Calculated properties

formula  space group  system  theory  remark  result  observed
Pt2RuNb  P4/mmm, no. 123  neutral H interstitial defect, 32 atoms per supercell, pure elements as reference  r²SCAN+SOC  -  energy of formation 0.65 eV  -
RuLa6Te5(010) surface  C2/m, no. 12  d_slab = 13.4 Å  r2SCAN  -  average DOS within approximately ±0.2 eV of the Fermi level 0.760 states/eV per atom  -
NiCoFe2  P-6m2, no. 187  -  PBEsol  -  unit-cell edge length a 2.452 angstrom; c 8.098 angstrom  -
Ni7Ir3  C2/m, no. 12  -  SevenNet-l3i5 (machine-learned potential)  -  K_0 255 GPa  -
AgC4N3  Ima2  Hg substituting for Ag, 1 in 4  rVV10  doubtful  total magnetization of the cell 0.333 μ_B; maximum site-projected spin moment 0.099 μ_B  -
Ag9Au2Pt16  Cm, no. 8  middle pair  PET-OMat-S (machine-learned potential)  -  defect pairing energy (negative when pairing is favourable) 0.001 eV  -
Co4Ir2TaTi  Pmm2, no. 25  neutral antisite Ta on the Ti sublattice, 32 atoms per supercell  r2SCAN  -  average DOS within approximately ±0.4 eV of the Fermi level 0.796 states/eV per atom  -
GaAgV4C2  P-6m2, no. 187  B substitutional on C, substitution level 1/8  BEEF-vdW  -  average DOS within approximately ±0.4 eV of the Fermi level 0.637 states/eV per atom  -
CrRbSe2  R3m, no. 160  -  r2SCAN  -  cell volume per atom 24.9 Å³/atom  -
1T-VS2  P-3m1  F substituting for S, 25% F  HSE06+D3(BJ)  -  total magnetization of the cell 3 μ_B; maximum site-projected spin moment 1.813 μ_B  -
CuAlSe2  P42/m  (101) surface, 8.3 Å film  r2SCAN  -  average nearest-neighbor distance ⟨d_NN⟩ 2.278 angstrom; slab thickness d between the centres of the outermost atoms 7.329 angstrom; minimum atomic pair distance r_min 2.239 angstrom  -
BaPdIn  P213  -  LDA  doubtful: it includes the strain energy of another functional's geometry  E_form -0.55 eV per atom  -
Sn3Ge8Si  Cm, no. 8  C substitutional on Ge (site 8 of 8), substitution level 1/24  PBEsol  doubtful  substitution energy 2.83 eV  -
Ir4LaB4  P42/n, no. 86  -  r2SCAN  -  unit-cell edge length a 7.718 angstrom; c 3.959 angstrom; density 13.39 g/cm^3; average nearest-neighbor distance ⟨d_NN⟩ 2.094 angstrom; minimum atomic pair distance r_min 1.878 angstrom  a = 7.672, c = 3.974 Å (diffraction)
Al3CuY3Si2  P31m, no. 157  Sn substitutional on Al, substitution level 1/9  PBEsol  -  substitution energy 0.23 eV  -
Ga3CoLa3Ge2(10-10) surface  P-62m, no. 189  d_slab = 6.2 Å  r2SCAN  -  average DOS within approximately ±0.2 eV of the Fermi level 0.525 states/eV per atom; spin polarization P close to the Fermi level -16.68 %; maximum site-projected spin moment 0.853 μ_B  -